Computed values

Crystal  Symmetry  Case  Method  Remark  Result  lab value
CrAlS3  Cmc21  on the lattice of CrAlSe3  HLE17  -  magnetic moment per atom 0.60 μB/atom  -
In2GaAl2N5  Cm  -  DFT (PBEsol)  -  longitudinal wave velocity of the polycrystalline aggregate 7.070 km s⁻¹; aggregate shear-wave velocity VS 3.868 km s⁻¹; θD from elastic constants 554.0 K  -
divanadium carbide  R-3m, rhombohedral  in the unit cell of Mo2C  hybrid DFT (HSE06)  -  calculated band gap Eg 0.00 eV  unstrained VC0.5 (alloy, orthorhombic, Pbcn): band gap 0 eV (a metal, no gap)
CaAu2O4  I4_1/a, tetragonal  -  PET-OMat-S (machine-learned potential)  -  volume per atom 13.5 Å³/atom  volume 12.86 Å³/atom (diffraction)
HfZr2Ti3Nb3Ga3  Cmm2  -  rVV10  -  electronic DOS in a window of about ±0.4 eV centered on the Fermi energy 1.085 states/eV per atom  -
ZrGeO4  Cmmm  +3% biaxial strain in the (001) plane  rigid-ion Morse (force field)  -  elastic strain energy 30.36 meV per atom; ⟨σ∥⟩ (tension positive) 14.02 GPa  -
Ti6Si2C  P-62m, hexagonal  -  DFT (r2SCAN)  -  volume per atom 14.1 Å³/atom  -
InAlSb2  P3m1, trigonal  (0001) biaxial strain, ε = -2.25%  PET-OMat-S (machine-learned potential)  -  average lattice thermal conductivity at 300 K 9.739 W/mK; κph(300 K) perpendicular to the c axis 10.14 W/mK; c-axis lattice thermal conductivity at 300 K 8.942 W/mK; directionally averaged lattice thermal conductivity at 300 K without isotope scattering 9.800 W/mK  -
LaAgMo2O8  I-4  at 10 GPa  hybrid DFT (HSE06)  -  calculated band gap Eg 3.55 eV  -
Sc3Al2N5  R-3m, rhombohedral  (0001) biaxial strain, ε = +2%  r2SCAN-L  -  elastic strain energy 12.52 meV per atom; ⟨σ∥⟩ (tension positive) 10.27 GPa  -
Zr3Si3N8  R-3m, rhombohedral  -  DFT (r2SCAN)  -  min. optical phonon freq. at Γ (imag. as negative) 131.8 1/cm  -
PtSn2Se6  R-3, rhombohedral  -  HSE06+D3(BJ)  -  calculated minimum direct band gap 1.826 eV; mh* (harmonic average over directions) 0.301 m_e  -
Ti2Co2Al  Immm, orthorhombic  -  DFT (PBEsol)  -  volume per atom 13.4 Å³/atom  -
SrMg2Sn2  I4/mmm, tetragonal  -  DFT (PBEsol)  -  min. optical phonon freq. at Γ (imag. as negative) 41.39 1/cm  -
VAu  P4/nmm, tetragonal  external pressure of 8 GPa  LDA (VWN)  -  magnetic moment per atom 0.09 μB/atom  -
Nb2Ni3Co  R-3m, rhombohedral  external pressure of 7.5 GPa  DFT (r2SCAN)  -  electronic DOS in a window of about ±0.2 eV centered on the Fermi energy 1.442 states/eV per atom  -
Pd2B  Pnnm  -  DFT (PBEsol)  -  electronic DOS in a window of about ±0.4 eV centered on the Fermi energy 0.264 states/eV per atom  -
GeSi6C  P3m1, trigonal  -  GFN1-xTB (tight binding)  -  volume per atom 19.6 Å³/atom  -
chalcopyrite-type zinc germanium phosphide  -  shear strain of +2.25% between the [100] and [001] directions  DFT (PBEsol)  -  elastic strain energy 2.056 meV per atom; τ 1.487 GPa  -
Nb2ZnCl6  C2/m  -  rVV10  -  ΔHf -1.27 eV/atom  -
LiAu  P4/nmm  2 + 2 superlattice  DFT (r2SCAN)  -  electronic DOS in a window of about ±0.4 eV centered on the Fermi energy 0.172 states/eV per atom  -
Ag7Al  Fm-3m  -  vdW-DF3-opt1  -  ΔHf -0.04 eV/atom  -
GaAl4N5  Imm2, orthorhombic  -  AM05  doubtful  mh* (harmonic average over directions) 0.903 m_e  -
Y2BC3  Imm2  -  vdW-DF-cx  doubtful: it includes the strain energy of another functional's geometry  E_mix (ref. YB2 and YC2, both P6/mmm) 175.4 meV per atom  -